DFT results

Fe1 La1 O6 Te1 (space group P-31c, #163)
functional: r2SCAN+U
theoretical VBM–CBM gap: 2.73 eV

quadruple perovskite LaCu3Ru4O12
functional: r²SCAN
remark: with most of the surface rearranged
equilibrium crystal shape (ECS) elongation: 1
ECS flatness: 1
weighted surface energy of the Wulff shape: 1.506 J/m^2
formation energy at a particle size of 5 nm: -1.256 eV per atom
equilibrium crystal shape (ECS) sphericity Ψ: 0.98

Ca7In3O2 (space group Cmmm)
functional: r²SCAN
G: 36 GPa
Young's modulus: 86 GPa

Pd4B (space group C2/c), (010) surface
functional: RPBE
work function Φ: 4.29 eV

HgGeSe (space group P21/m)
functional: r2SCAN+rVV10
minimum swap energy ΔE_swap over pairs of unlike atoms: 0.84 eV

fluorite-type niobium dihydride (space group Fm-3m, #225)
functional: r²SCAN
volume: 7.8 A^3/atom
experiment: volume 7.92 Å³/atom (diffraction)

BiInSe3 (space group R3m)
functional: HSE06
theoretical VBM–CBM gap: 1.06 eV
experiment: BiInSe3 (alloy, R-3m): band gap 0.85 eV (film, optical)

Mg1 Te3 Zn2 (space group Cc, #9), neutral Zn vacancy defect, under zinc-rich conditions
functional: r²SCAN
formation energy E_f: 2.98 eV

Mn1 O3 Zr1(10-17) (space group R-3, #148)
functional: r2SCAN+U
surface formation energy: 0.88 J/m^2

Cu12 Ir1 O16 P3 (space group P1, #1)
functional: HSE06
theoretical lowest direct bandgap: 0.26 eV

Nb5 W3 (space group R-3m, #166)
functional: r²SCAN
volume: 17.1 A^3/atom

chalcopyrite MgSnAs2(110), against: GaAs
functional: band alignment in G0W0 (on r2SCAN's bands)
G₀W₀ ionisation potential (IP): 5.97 eV
electron affinity χ at the G_0W_0 level: 4.61 eV
ΔE_c relative to GaAs (G0W0): -0.45 eV
G0W0 valence band offset (hole barrier) from GaAs: 0.23 eV
lower of the electron and hole barriers from GaAs (G0W0): -0.45 eV

In1 Re1 Ti2(111) (space group Fm-3m, #225)
functional: r²SCAN
work function Φ: 4.24 eV

alpha-caesium chloride, nonmagnetic calculation
functional: r²SCAN
volume: 35.5 A^3/atom
experiment: CsCl (Pm-3m): volume 35.04 Å³/atom (diffraction)

Al3 Pd2 U1(20-21) (space group P6/mmm, #191)
functional: r²SCAN
surface formation energy: 1.67 J/m^2

Co2 Th2 Tl1 (space group Cmmm, #65)
functional: r²SCAN
G: 31 GPa
Young's modulus: 84 GPa

Mg16Zn16SeS31 (space group Imm2)
functional: r2SCANh
theoretical VBM–CBM gap: 3.82 eV

Ag4 In8 Rb1 (space group I4/mmm, #139)
functional: r²SCAN
mass density: 7.78 g/cm³
decomposition energy ΔE_d (compound minus competing phases): 52 meV per atom
cohesive energy: 2.50 eV per atom
D(E_F): 0.32 per eV per atom

MgZr4N5 (space group I4/m), (001) surface
functional: the study of adsorption in HSE06 (starting from r2SCAN's structures)
DFT-HSE06 adsorption energy of atomic oxygen: -0.262 eV

Fe1 O6 V2 (space group C2/m, #12)
functional: r2SCAN+U
volume: 11.3 A^3/atom

Al2 O12 Si4 (space group P-1, #2)
functional: the RPA on parting layers (on PBEsol's orbitals, with r2SCAN+rVV10's spacing and relaxation)
RPA interlayer binding energy: 7.9 meV Å⁻²

In1 N1 O1 Zn1(010) (space group Pca21, #29)
functional: r²SCAN
surface formation energy: 0.90 J/m^2

Cu1 O8 Ta3 (space group P21/c, #14)
functional: r²SCAN
G: 59 GPa
Young's modulus: 157 GPa

La4Te2I3 (space group P-3m1)
functional: optB86b-vdW
theoretical VBM–CBM gap: 0.00 eV

Al2 Cr1 Li3 O6 (space group C2/m, #12)
functional: r²SCAN
maximum local magnetic moment: 2.40 μB
saturation magnetic polarisation J_s: 0.00 T
E(lowest non-FM order) − E(FM): -3 meV per magnetic atom

Au1 Cd1 Sr1(100) (space group Pnma, #62)
functional: r²SCAN
surface formation energy: 0.77 J/m^2

ZrNiGe (space group P-62m)
functional: r²SCAN
G: 84 GPa
Young's modulus: 214 GPa

Ir1 Ni2 V1 (space group P4/mmm, #123)
functional: r²SCAN
remark: the magnetic order is undecided
maximum local magnetic moment: 0.50 μB
saturation magnetic polarisation J_s: 0.00 T
magnitude of the spin polarization at the Fermi level: 0.00 %
E(lowest non-FM order) − E(FM): -3 meV per magnetic atom

Gd3 Mo1 O7 (space group P212121, #19)
functional: r2SCAN+U
bulk modulus: 125 GPa

Ag1 Bi1 Pt1 S2 (space group Cmc21, #36)
functional: r²SCAN
net magnetic moment μ: 0.00 μB per atom

Ca1 La5 Sn3 (space group Pnma, #62)
functional: r²SCAN
net magnetic moment μ: 0.55 μB per atom

Ge1 O6 V2(01-1) (space group P-1, #2)
functional: r2SCAN+U
adsorption energy of H2O at a cation site: -0.78 eV
adsorption energy of NH3 at a cation site: -1.18 eV
adsorption energy difference (H2O minus NH3) at a metal or metalloid cation site: 0.40 eV